DFT results

GGA-PBEsol predicts that HfV₃Ga₂N₂ (P3m1) has a second-order elastic constant C33 of 303.0 GPa, a second-order elastic constant C44 of 134.3 GPa, a Poisson's ratio (Hill) of 0.254, a polycrystalline longitudinal sound velocity of 6.247 km s⁻¹, a polycrystalline shear wave velocity of 3.588 km s⁻¹ and a Debye characteristic temperature from elastic data of 513.5 K.
ωB97X gives PbSeS (Ima2) a theoretical E_g of 4.55 eV.
PET-OMat-S (machine-learned potential) predicts that aluminum monoxycarbide (Al₂CO) (I4̄2d) has a volume of 11.4 A^3/atom.
HISS+SOC gives Pb₆S₅Se (C2/m) a theoretical E_g of 0.32 eV.
vdW-DF-cx gives L12 yttrium trialuminide (Pm3̄m) a theoretical E_g of 0.00 eV.
PET-OMAD-S (machine-learned potential) predicts that Ti₅Si (Cmmm) (remark: without LO-TO splitting) has a maximum zone-center phonon frequency (no LO-TO splitting) of 305 cm⁻¹.
GGA-PBEsol gives CsTaOBr2Cl2 (C2) a volume of 27.7 A^3/atom.
r²SCAN gives IrRhAgGa (F4̄3m) a lowest zone-centre optic mode frequency (negative when imaginary) of 129.1 cm⁻¹.
r²SCAN predicts that ordered Cd₀.₅Zn₀.₅S (R3m) (strained +3% in shear between [0001] and [112̄0]) (remark: without LO-TO splitting) has a maximum zone-center phonon frequency (no LO-TO splitting) of 337 cm⁻¹.
r²SCAN predicts that NbW3 (Immm) (at 8 GPa) has a longest W–neighbour distance in the first coordination sphere of 2.762 angstrom and a change in cell volume of -2.668 %.
GGA-PBEsol gives stannite Cu₂CdGeTe₄ (uniaxial strain ∥ [001]: -0.8%) a strain energy E_s of 0.202 meV per atom and an axial stress under uniaxial loading (tensile positive) of -0.287 GPa.
GGA-PBEsol predicts that WC-type zirconium monosulfide (remark: without LO-TO splitting) has a maximum zone-center phonon frequency (no LO-TO splitting) of 330 cm⁻¹.
rVV10 gives ReMo₂Se₂Te₄ (P6̄m2) a ΔE_f of -0.11 eV/atom.
PET-OMat-S+D3(BJ) (machine-learned potential) gives ZrSn₂S₅Se (P3m1) (biaxially strained by -0.8% in the (0001) plane) a strain energy E_s of 1.377 meV per atom and an avg. in-plane stress (+ = tension) of -1.224 GPa.
MVS predicts that Cu₂GaTlS₄ (I4̄2m) has an electron effective mass m* of 0.10 m_e.
r²SCAN gives Sr2PdO4 (Cmmm) a volume of 16.7 A^3/atom.
HSE predicts that Al₂RuPd (Fm3̄m) (in the Hf₂RuPd lattice) has a lowest zone-centre optic mode frequency (negative when imaginary) of 70.97 cm⁻¹.
r2SCAN+SOC gives Ti2Ru6B (Fm-3m) a ΔE_f of -0.33 eV/atom.
TASK gives hexagonal diamond Si (P63/mmc) (-2% biaxial strain in the (11-20) plane) a theoretical E_g of 0.32 eV. When unstrained Si (4-layer polytype, P63/mmc) is measured, the band gap is 1.2 eV (optical transmission).
r²SCAN predicts that SrCuSi (P6̄m2) (in the SrGaSi lattice) has an average nearest-neighbor distance of 2.735 angstrom and a Cu-site bond length averaged over the 3 nearest neighbours of 2.413 angstrom.
HSE06+D3(BJ) gives Cr₃S₂ (I4/mmm) a lowest zone-centre optic mode frequency (negative when imaginary) of 112.4 cm⁻¹.
r²SCAN predicts that ordered Si₀.₅Sn₀.₅ (Imm2) (at 2 GPa) (remark: doubtful: the gap is so narrow that the bands may be crossed or inverted) has a theoretical minimum direct band gap of 0.311 eV.
HSE03 predicts that Ca₂FeO₂F₂ (I4/mmm) has a lowest zone-centre optic mode frequency (negative when imaginary) of 115.5 cm⁻¹.
r2SCAN+rVV10 gives Hg3ZnS3Te (R3m) a ΔE_f of -0.36 eV/atom.